crystal	space group	system	method	remark	result	measured
stannite Ag2CdGeSe4	I-42m	(001) surface	r²SCAN	-	ionisation energy 5.23 eV	-
monoclinic FeGa7Al24N32(110) surface	Cm, monoclinic	-	r²SCAN	-	γ_surf 2.32 J m-2	-
CsNaTe	P4/nmm	-	G0W0 from r2SCAN (with r2SCAN's spin-orbit coupling added)	-	calculated Eg^dir (G0W0+SOC) 3.71 eV; calculated difference between the direct and fundamental band gaps (G0W0+SOC) 0.10 eV	-
La2S3	Pnma	-	r²SCAN	-	mean atomic volume 25.2 A^3/atom	volume 25.78 Å³/atom (diffraction)
orthorhombic CaCo3Si2	Imma, orthorhombic	-	r²SCAN	-	total magnetic moment per atom 0.00 μB per atom	-
monoclinic Ba8V7O22	C2/m, monoclinic	-	r2SCAN+U	-	E_form -2.96 eV per atom	-
monoclinic Ba2SnS4	P2_1/c, monoclinic	-	r2SCAN+rVV10	-	total magnetic moment per atom 0.00 μB per atom	-
rhombohedral KHoO2	R-3m, rhombohedral	-	an optimally tuned hybrid (PBE-based)	4f levels left out	calculated Eg,dir − Eg,fund (OT hybrid functional) 0.07 eV; short-range HFX fraction αSR (tuned) 26.9 %; Wannier function spread (tuning orbital) 1.27 Å²	-
orthorhombic Pb3ZrTi2O9	Pmm2, orthorhombic	-	r²SCAN	-	volumetric mass density 7.75 g cm⁻³; energy relative to the most stable decomposition products 23 meV atom⁻¹; crystal binding energy relative to isolated atoms 5.86 eV per atom	-
BaZr2O5	Pnma	-	the study of doping limits (r2SCAN, against HSE06's band edges)	-	n-type doping limit (E_CBM − EF) 0.60 eV; p-type doping limit relative to the valence band maximum 1.51 eV	-
monoclinic FeSi3	P2_1/m, monoclinic	-	r²SCAN	-	E_form -0.09 eV per atom	-
tetragonal Ag3InGa2Se6	I-4, tetragonal	F(i)	r2SCAN+rVV10, against HSE06's band edges	-	donor transition level below the conduction band minimum 1.13 eV; acceptor charge transition level referenced to the VBM 0.14 eV; trap depth of the deepest defect level, relative to the nearest band edge 0.14 eV	-